DFT results

trigonal HfSnSi$_{2}$O$_{8}$ (P3) (pressurized to 4 GPa) was studied in optB88-vdW, where its hole mass (harmonic mean over directions) equals 2.598 m_e.
trigonal ordered GaTe$_{0.25}$Se$_{0.25}$S$_{0.5}$ (P3m1) was studied in GW (G₀W₀@PBE), where its theoretical band gap equals 1.33 eV.
Within PET-OMat-S (machine-learned potential), cubic nickel germanide (P2$_{1}$3) is found to have an energy relative to the Pnma structure of 122.1 meV/atom.
Within HSE06 hybrid DFT, Li2AgCl3 (Immm) is found to have a theoretical band gap of 4.16 eV.
triclinic ordered Si$_{0.5}$Ge$_{0.5}$ (P1) (pressurized to 10 GPa) was studied in DFT (PBE) (remark: without LO-TO splitting), where its highest zone-center phonon equals 504 cm-1. When Si0.5Ge0.5 (diamond-type random alloy, Fd-3m) is measured, the highest zone-centre phonon is 490 cm⁻¹ (film, 300 K, Raman scattering).
Within HSE06@PBE, Ge4SeTe3 (C2/m) is found to have a theoretical smallest direct gap of 0.580 eV.
Within DFT-LDA, tetragonal YScN$_{2}$ (P4/mmm) (remark: without LO-TO splitting) is found to have a highest zone-center phonon of 542 cm-1.
Within DFT (PBEsol), cubic KLaHfNbO$_{6}$ (F$\bar{4}$3m) (pressurized to 2.5 GPa) (remark: doubtful) is found to have a lattice constant a of 8.065 Å and a mean distance from the Hf site to its 6 nearest neighbours of 2.051 Å.